DFT results

| formula | space group | theory | volume [A^3/atom] | measured |
|---|---|---|---|---|
| ZnHf₂Si | P2₁/m, #11 | DFT (r2SCAN) | 18 | - |
| GaCu₂RhSc₄ | R-3m, #166 | PET-OMat-S (machine-learned potential) | 18 | - |
| Sn₄Pd₂Ni | P1, #1 | MACE-MPA-0 (machine-learned potential) | 20 | - |
| RbI₃ | Pnma, #62 | DFT (r2SCAN) | 46 | - |
| Y4SnSbSe2 | P2/m | r2SCAN+SOC | 27 | - |
| AgYSe₂ | P-42₁m, #113 | DFT (r2SCAN) | 25 | - |
| Ge₂Si₃C₃ | Pm, #6 | DFT (PBEsol) | 13 | - |
| Sc₂Se₃ | Fddd, #70 | DFT (PBEsol) | 23 | - |
| Al4GaN3As2 | P1 | hybrid DFT (HSE06) | 14 | - |
| CdBa₂TeO₆ | Fm-3m, #225 | hybrid DFT (HSE06) | 15 | - |
| Au₄Cd₄Ti₃Zr₅ | Pm, #6 | PET-OMat-S (machine-learned potential) | 20 | - |
| Ga₂In₂Ca | I4/mmm, #139 | DFT (r2SCAN) | 24 | - |
| Rh₅Lu₂B₄ | Fmmm, #69 | DFT (PBEsol) | 13 | - |
| Zn₂MgHgTe₄ | Pm, #6 | DFT (PBEsol) | 31 | - |
| SnRuLa₃ | P2₁/m, #11 | MACE-MPA-0 (machine-learned potential) | 30 | - |
| GeS | P3m1, #156 | rVV10 | 24 | GeS (Pnma): volume = 20.48 Å³/atom (diffraction) |
| Zr₇HfTi | P-6m2, #187 | r2SCAN+rVV10 | 22 | - |
| In₂AlB₃P₃Sb₃ | P31m, #157 | PBEsol+D3 | 21 | - |
| Co₃Fe₄ | R-3m, #166 | PET-OMat-S (machine-learned potential) | 11 | - |
| SrP₂ | P2₁/c, #14 | DFT (PBEsol) | 23 | - |
| RbLiBr2 | P4/nmm | DFT (r2SCAN) | 31 | RbLiBr2 (Cmcm): volume = 31.56 Å³/atom (diffraction) |
| Al₂InAs₃ | Pmn2₁, #31 | PET-OMAD-S (machine-learned potential) | 25 | - |
| SrCu2Si2 | I4/mmm | PET-OMat-S (machine-learned potential) | 17 | volume = 17.64 Å³/atom (diffraction) |
| Ca3AgIn2 | P4/mmm | DFT (PBEsol) | 26 | - |